Calculated properties

Ba2LaRuO6 in R-3, +1% uniaxial strain along [0001]; DFT (LDA); max. atomic spin moment ms 1.874 Bohr magnetons [experimental value: unstrained Ba2LaRuO6 (P-1): ordered moment = 1.96 μB (powder, for Ru, neutron diffraction)]
AgMnS2 in P6_3/mmc; hybrid DFT (HSE06); max. atomic spin moment ms 2.115 Bohr magnetons
SrNi3O4 in Pm-3n, on the lattice of CaNi3O4; hybrid DFT (HSE06); max. atomic spin moment ms 0.000 Bohr magnetons
Cr2MnFeO6 in C2/c; DFT (r2SCAN); max. atomic spin moment ms 4.040 Bohr magnetons
NaBaVF6 in P312, -1% biaxial strain in the (0001) plane; DFT (r2SCAN); max. atomic spin moment ms 1.857 Bohr magnetons; E_strain 0.912 meV/atom; average in-plane normal stress (+ tensile, − compressive) -0.702 GPa
O in P4_12_12, at 6 GPa; LC-ωPBE; max. atomic spin moment ms 0.828 Bohr magnetons
BaCr2O5 in Pmmn, +1.5% uniaxial strain along [001]; r2SCAN+rVV10 (remark: doubtful: the result may have an error that comes from the set-up or the analysis); max. atomic spin moment ms 1.587 Bohr magnetons
Cs2MgCoAg2S4 in C222; DFT (r2SCAN); max. atomic spin moment ms 2.414 Bohr magnetons; median optical excitation energy 6.137 eV
VTe in Cmcm, +2.4% uniaxial strain along [100]; DFT (LDA); max. atomic spin moment ms 2.290 Bohr magnetons
Cs2RbMnO4 in Imm2, spins parallel; PBEsol+U; max. atomic spin moment ms 1.919 Bohr magnetons
U3O8 in P-31m; rVV10+U; max. atomic spin moment ms 0.907 Bohr magnetons; total energy with respect to the Cmmm structure 252.6 meV/atom
MnPd5 in Amm2, +0.75% uniaxial strain along [100]; DFT (r2SCAN) (remark: doubtful: the result may have an error that comes from the set-up or the analysis); max. atomic spin moment ms 4.315 Bohr magnetons